* C16 Zr2Fe, spin polarisation off: r²SCAN volume 18.6 Å³ per atom; vs measured: Zr2Fe (I4/mcm): volume = 19.01 Å³/atom (diffraction)
* RbBr (Cmcm): r²SCAN+rVV10 volume 36.5 Å³ per atom; vs measured: RbBr (Fm-3m): volume = 40.65 Å³/atom (diffraction)
* gallium chromium oxide GaCr3O6 (Pna2_1): HSE volume 10.1 Å³ per atom
* niobium palladium telluride NbPdTe4 (P4/mcc): r²SCAN+rVV10 volume 25.3 Å³ per atom